Calculated properties

With hybrid DFT (HSE06), we obtain for tetragonal Sr2PbO4 [I4/mmm, no. 139] a calculated direct gap Eg,dir of 3.170 eV. In the lab, Sr2PbO4 (Pbam) shows an optical gap of 1.75 eV (roughly, at room temperature, by diffuse reflectance, on a powder).
Calculations on Rb2AuCl [Cmcm] (-2.4% uniaxial strain along [010]) with TM yield an E_strained − E_unstrained of 1.975 meV per atom and an applied uniaxial stress (σ > 0 for tension) of -0.735 GPa.
Calculations on SnSi5 [P3m1] (+1.5% biaxial strain in the (0001) plane) with hybrid DFT (HSE06) yield a calculated band-gap energy of 0.7 eV.
Calculations on D03 Fe3Ga with r²SCAN+rVV10 yield a density of states N(E) averaged over approximately EF ± 0.2 eV of 0.949 states/eV per atom, an average vF of 2.892 10⁵ m/s, a spin polarization near the Fermi level of -65.47 % and a maximum local spin moment of 2.678 μB. Measurements on it find an ordered moment of 1.7 μB (for Fe).
Calculations on Mg2HgZn2Te5 [R3m] with HSEsol yield a calculated band-gap energy of 1.4 eV.
Calculations on tetragonal Ti4WRu3 [P4/mmm, no. 123] with DFT-LDA yield a density of states N(E) averaged over approximately EF ± 0.2 eV of 0.562 states/eV per atom.
With PBE0-1/3, we obtain for rock-salt MgSe [Fm-3m] (-2.25% uniaxial strain along [111], other dimensions held) a calculated direct gap Eg,dir of 4.817 eV. As measured, unstrained MgSe (zinc blende, F-43m) has a band gap of 4.05 eV (300 K).
Calculations on NaCd2InSe2S2 [Fmm2] with hybrid DFT (HSE06) yield a calculated direct gap Eg,dir of 2.188 eV.
With DFT (r2SCAN), we obtain for orthorhombic NbNi3 [Pmmn, no. 59] (under biaxial strain of +1.6% in the (010) plane) an average volume per atom of 12 Å³/atom. When unstrained NbNi3 (Pmmn) is measured, the volume is 12.32 Å³/atom (diffraction).
With BLYP, we obtain for tetragonal In [I4/mmm, no. 139] (+2% axial strain in the [001] direction) a calculated band-gap energy of 0.0 eV. Experiment gives unstrained In (I4/mmm) a band gap of 0 eV (a metal, no gap).
With DFT (PBEsol), we obtain for Sn4STe3 [R-3m] (+2% uniaxial strain along [11-20], other dimensions held) an E_strained − E_unstrained of 3.101 meV per atom and an applied uniaxial stress (σ > 0 for tension) of 1.681 GPa.
Calculations on MgScInSi [Pmmm] with DFT (PBEsol) yield a lowest optical phonon frequency at Γ (imaginary shown as negative) of 128.6 1/cm, an electron-phonon coupling strength λ of 0.543 and an electron mean free path λ (300 K) of 6.377 nm.
With optB88-vdW, we obtain for L12 ZrPt3 [Pm-3m] a density of states N(E) averaged over approximately EF ± 0.2 eV of 0.194 states/eV per atom and an average vF of 3.467 10⁵ m/s.
With DFT (PBEsol), we obtain for triclinic Ag2Al2Se2TeS [P1, no. 1] a calculated direct gap Eg,dir of 1.186 eV.
With SevenNet-l3i5+D3(BJ) (machine-learned potential), we obtain for cubic ScPdAs [F-43m, no. 216] a Voigt–Reuss–Hill shear modulus of 16.26 GPa, a Hill Young's modulus EH of 46.82 GPa, an elastic stiffness constant C11 of 138.3 GPa, an elastic stiffness constant C12 of 124.1 GPa, an elastic stiffness constant C44 of 28.06 GPa and a VRH Poisson's ratio of 0.439.
With DFT (PBEsol), we obtain for CaSnS2 [P4/mmm] a Voigt–Reuss–Hill shear modulus of 33.17 GPa, a Hill Young's modulus EH of 84.39 GPa, a VRH Poisson's ratio of 0.272, a polycrystalline longitudinal sound velocity of 5.143 km/s, a polycrystalline shear wave velocity of 2.877 km/s and a Debye temperature ΘD from the average sound velocity of 334.8 K.
Calculations on tetragonal CaMoSe4 [I4_1/a, no. 88] with PET-OMat-S (machine-learned potential) (remark: without LO-TO splitting) yield a maximum zone-center phonon frequency (no LO-TO splitting) of 333 1/cm.
Calculations on LaPdCuZn [R3m] (-2.4% biaxial strain in the (11-20) plane) with DFT (r2SCAN) yield a density of states N(E) averaged over approximately EF ± 0.2 eV of 0.547 states/eV per atom, an average vF of 5.199 10⁵ m/s and a half-trace of the in-plane stress tensor (compression negative) of -3.197 GPa.
With hybrid DFT (HSE06), we obtain for orthorhombic Si4GeSn3 [Cmm2, no. 35] (under biaxial strain of +3% in the (001) plane) (remark: doubtful) a calculated band-gap energy of 0.3 eV.
Calculations on orthorhombic MgB2C2 [Pnnm, no. 58] (at 5 GPa) with MN12-L yield a calculated band-gap energy of 1.7 eV.
With DFT (r2SCAN), we obtain for orthorhombic V4WRu [Cmmm, no. 65] a lowest optical phonon frequency at Γ (imaginary shown as negative) of 179.7 1/cm.
With DFT (r2SCAN), we obtain for VP2 [C2/m] (+0.8% uniaxial strain along [001]) (remark: without LO-TO splitting) a maximum zone-center phonon frequency (no LO-TO splitting) of 443 1/cm.
With r²SCAN+D3(BJ)-ATM, we obtain for tetragonal Cd2ZnSeTe2 [I-4m2, no. 119] an average volume per atom of 30 Å³/atom.
Calculations on half-Heusler HfPtGe [F-43m] with mTASK yield a calculated direct gap Eg,dir of 1.831 eV.